{"formula": "Al₂Ga₆N₅P₃", "sg": "Pm, monoclinic", "case": "carbon-for-phosphorus substitution (C_{P}) (site 1 of 3), substitution level 1/6", "xc": "HSE06 hybrid DFT", "remark": "doubtful", "calculated widest gap in the density of states around E_F [eV]": 0.385, "net spin magnetization integrated over the cell [Bohr magnetons]": 0.500, "largest local spin magnetic moment μ_spin [Bohr magnetons]": 0.141}
{"formula": "Al₅Mn", "sg": "P-62m, hexagonal", "case": "(10-10) surface plane, 8.1 Å thin film", "xc": "r2SCAN meta-GGA", "surface energy [J/m2]": 1.40}
{"formula": "PbY₆Ge₃Si₄", "sg": "P1, triclinic", "xc": "DFT (PBEsol)", "DOS near E_F (about ±0.4 eV) [states/eV per atom]": 0.435, "Y₃Ge₂Si₂–Y₃Pb₂Si₂ mixing energy (C2/m endmembers as reference) [meV/atom]": 16.39}
{"formula": "Cs₂GeF₂Cl₄", "sg": "I4/mmm, tetragonal", "case": "(100) surface plane, 10.5 Å thin film", "xc": "DFT (PBEsol)", "electron affinity χ [eV]": 3.72}
{"formula": "Co₄FeHf", "sg": "F-43m, cubic", "case": "aluminum-for-cobalt substitution (Al_{Co}), substitution level 1/16", "xc": "MACE-MPA-0 (machine-learned potential)", "substitution energy [eV]": -0.56}
{"formula": "InAl₅Pt₄", "sg": "Cm, monoclinic", "xc": "r2SCAN meta-GGA", "theoretical density [g/cm³]": 10.28, "⟨d_NN⟩ [Å]": 2.551, "lattice constant a [Å]": 12.90, "unit cell dimension b [Å]": 4.251, "cell length c [Å]": 7.399, "β (conventional cell) [°]": 124.9}
{"formula": "ditantalum silicide (Ta₂Si)", "sg": "I4/mcm, tetragonal", "case": "(100) surface plane, 6.1 Å thin film", "xc": "DFT (PBEsol)", "electron work function [eV]": 3.97}
{"formula": "Co2Pd2Ni5", "sg": "C2/m", "xc": "EAM (force field)", "atomic volume [A^3/atom]": 11.9}
{"formula": "Al₄FeLa", "sg": "Pmma, orthorhombic", "xc": "HISS", "DOS near E_F (about ±0.4 eV) [states/eV per atom]": 0.396}
{"formula": "PtWNb₆", "sg": "I4/mmm, tetragonal", "case": "(100) surface plane, 11.4 Å thin film", "xc": "HSE06 hybrid DFT", "remark": "doubtful: it includes the strain energy of another functional's geometry", "surface energy [J/m2]": 2.54}
{"formula": "GaPtCoTi", "sg": "I-4m2, tetragonal", "xc": "HSE06 hybrid DFT", "remark": "doubtful: it includes the strain energy of another functional's geometry", "ΔE_f [eV atom⁻¹]": -0.67}
{"formula": "CuGa4Al", "sg": "I4/mcm", "xc": "PET-OMAD-S (machine-learned potential)", "c44 [GPa]": 14.45, "Poisson's ratio (Hill)": 0.353}
{"formula": "NiPtFe₂", "sg": "I-4m2, tetragonal", "case": "(100) surface plane, 3.7 Å thin film", "xc": "DFT (PBEsol)", "magnetic moment per atom [Bohr magnetons per atom]": 1.81}
{"formula": "AlB2-type tungsten diboride", "xc": "WC", "DOS near E_F (about ±0.4 eV) [states/eV per atom]": 0.437}
{"formula": "In₃MgCa₃Sr", "sg": "R3m, rhombohedral", "xc": "mBEEF", "remark": "doubtful: it includes the strain energy of another functional's geometry", "Sr₄MgIn₃–Ca₄MgIn₃ mixing energy (R-3m endmembers as reference) [meV/atom]": 5.579}
{"formula": "AlCuSeTe", "sg": "Cc, monoclinic", "case": "(010) surface plane, 16.3 Å thin film", "xc": "BLYP", "electron affinity χ [eV]": 3.46}
{"formula": "CdZn3S3Se", "sg": "Pma2", "case": "Al substituting for Cd, 1 in 4", "xc": "PET-OMat-S+D3(BJ) (machine-learned potential)", "substitution energy [eV]": -0.43}
{"formula": "Cu₄NiRh", "sg": "P4/mmm, tetragonal", "xc": "HSE06 hybrid DFT", "atomic volume [A^3/atom]": 12.0}
{"formula": "Ta₂TiMgO₈", "sg": "C2, monoclinic", "case": "neutral tantalum vacancy defect (Vac_{Ta}) (6-fold site), 24-site supercell, all Δμ = 0 relative to the elemental phases", "xc": "DFT-LDA", "remark": "doubtful: it includes the strain energy of another functional's geometry", "E_form [eV]": 16.81}
{"formula": "cubic magnesium dioxide", "case": "boron-for-oxygen substitution (B_{O}), B doping level: 3.12%", "xc": "mTASK", "calculated widest gap in the density of states around E_F [eV]": 2.929, "calculated gap between the highest occupied and lowest unoccupied levels [eV]": 0.000, "measured": "MgO2 (Pa-3): optical gap = 4.41 eV (nanostructure, UV-Vis absorption)"}
{"formula": "NiSc₂Mg", "sg": "P4/mmm, tetragonal", "case": "(110) surface plane, 4.5 Å thin film", "xc": "r2SCAN meta-GGA", "electron work function [eV]": 3.36}
{"formula": "Na2CdSnS4", "sg": "I-4", "case": "(100) surface, 12.9 Å film", "xc": "HSE06 hybrid DFT", "electron affinity χ [eV]": 3.66}
{"formula": "NaLaSe2", "sg": "R-3m", "case": "(10-10) surface, 12.5 Å film", "xc": "TASK", "electron affinity χ [eV]": 1.75}
{"formula": "ZrPd2Cu", "sg": "Pmmn", "case": "(100) surface, 4.6 Å film", "xc": "HISS+SOC", "DOS near E_F (about ±0.2 eV) [states/eV per atom]": 0.395}